Calculated properties

## SnPTe3 (P-1)
WC results
average DOS within approximately ±0.4 eV of the Fermi level: 0.393 states/eV per atom

## TiRh5 intermetallic (Cmmm)
M11-L results
average DOS within approximately ±0.2 eV of the Fermi level: 0.848 states/eV per atom

## titanium aluminum nitride Ti3AlN (Pm-3m), uniaxial strain ∥ [001]: +3.6%
GGA-PBEsol results
volume per atom: 13.8 Å3/atom

## Ta8Co3NiAl12 (R-3m), at 2.5 GPa
GGA-PBEsol results
average DOS within approximately ±0.4 eV of the Fermi level: 0.728 states/eV per atom

## NaLiPb2Cl6 (R3)
GGA-PBEsol results
effective mass of electrons: 1.34 m_e

## Sc6Co3AsP2 (C2), under 5 GPa pressure
PET-MAD-S 1.6 (machine-learned potential) results
volume per atom: 16.0 Å3/atom

## Sc2CdGa2 (P4/mbm)
SevenNet-l3i5 (machine-learned potential) results
formation energy per atom: -0.53 eV per atom

## MoSi2 (P4/mmm)
r²SCAN results
average DOS within approximately ±0.2 eV of the Fermi level: 0.568 states/eV per atom
mean Fermi velocity ⟨vF⟩: 3.289 10⁵ m/s

## calcium hafnium niobium oxide CaHfNb2O8 (I-4m2)
HSE results
strong-absorption onset (α = 10 μm⁻¹): 6.004 eV
optical reflectivity at a wavelength of 589 nm: 10.83 %
index of refraction n for 589 nm light: 1.981
optical constant k at λ = 589 nm: 0.000
index of refraction n for 193 nm light: 2.809
optical constant k at λ = 193 nm: 0.408

## MoCoGaC (P-3m1)
r²SCAN results
formation energy per atom: -0.05 eV per atom

## In3GaPAs3 (P3m1), (0001) in-plane biaxial strain of +0.75%
PBE0 results
computed minimum direct band gap: 1.137 eV

## lead hafnium zirconium oxide Pb2Hf2ZrO8 (C2/m)
LDA results
computed minimum direct band gap: 3.420 eV

## BaCaN4 (C2), +3% shear strain between [001] and [010]
OFR2 results
average DOS within approximately ±0.2 eV of the Fermi level: 0.459 states/eV per atom

## Sr5Se2S2Te (Immm)
HSE results
formation energy per atom: -2.18 eV per atom

## Ru3Co4Sn2 intermetallic (P-3m1)
r²SCAN results
remark: not the ground state
average DOS within approximately ±0.2 eV of the Fermi level: 1.009 states/eV per atom
near-EF spin polarization: -26.16 %
largest local spin magnetic moment μ_spin: 1.822 μ_B

## silver indium aluminum selenide Ag3InAl2Se6 (I212121)
HSE results
formation energy per atom: -0.70 eV per atom

## RuNi3Cu4 (Cmm2)
HSE results
computed bandgap: 0.00 eV

## gallium niobium oxide GaNbO4 (Cmmm)
HSE results
computed minimum direct band gap: 3.202 eV
VRH shear modulus G: 107.7 GPa
E_Hill: 275.9 GPa
ν (Hill average): 0.281
polycrystalline longitudinal sound velocity: 7.816 km/s
speed of sound (shear waves, polycrystal): 4.313 km/s

## A15 V3Pd
OFR2 results
formation energy per atom: -0.15 eV per atom

## Cu2GeSe3 (Cmc21)
PET-OMat-S (machine-learned potential) results
formation energy per atom: -0.24 eV per atom
measured: Cu2GeSe3 (Cc): formation enthalpy = -170 kJ/mol, or -0.3 eV per atom (at 298 K, by electromotive force measurements)

## kawazulite (Bi2SeTe2)
optB88-vdW results
volume per atom: 34.6 Å3/atom

## C10H8 (P21/c), under 1 GPa pressure
DD-RSH-CAM results
computed minimum direct band gap: 5.285 eV
measured: C10H8 (P21/c) at ambient pressure: band gap = 5.0 eV (lower end of the quoted range of measured gaps)

## barium aluminum oxide Ba2Al2O5 (P4/mmm), under 10 GPa pressure
HSE results
remark: doubtful
hole eff. mass (directional harmonic avg.): 0.966 m_e

## ZnPd2In (P63/mmc)
GGA-PBEsol results
volume per atom: 17.0 Å3/atom

## Sc2Y2GaP5 (R-3m)
r²SCAN results
D_calc: 4.066 g/cm³
average nearest-neighbour interatomic distance: 2.693 Å
a: 3.845 Å
lattice parameter c: 47.12 Å
mean distance between the phosphorus site and the 6 closest atoms: 2.721 Å

## C10H6Se2 (P-1)
PET-OMat-S+D3(BJ) (machine-learned potential) results
volume per atom: 11.8 Å3/atom
measured: volume = 12.25 Å³/atom (298 K, diffraction)

## PbCuAsS4 (I-4), 33% unlike-species pairs, I-4 ordering
SevenNet-0 (machine-learned potential) results
total energy with respect to the I-4 configuration with 100% unlike-atom pairs: 39.07 meV per atom

## AgZnInSe3 (Cm)
GGA-PBEsol results
formation energy per atom: -0.45 eV per atom

## Ni8PdAuSn2 intermetallic (P-1), under 5 GPa pressure
GGA-PBEsol results
average DOS within approximately ±0.4 eV of the Fermi level: 1.251 states/eV per atom

## C18H12Br4 (P-1), under 6 GPa pressure
r2SCAN+D4 results
computed minimum direct band gap: 1.196 eV

## silver gold aluminum oxide AgAu3Al4O8 (R-3m)
GGA-PBEsol results
volume per atom: 11.0 Å3/atom

## magnesium gallium nitride Mg2Ga6N (Fm-3m)
r²SCAN results
formation energy per atom: 0.21 eV per atom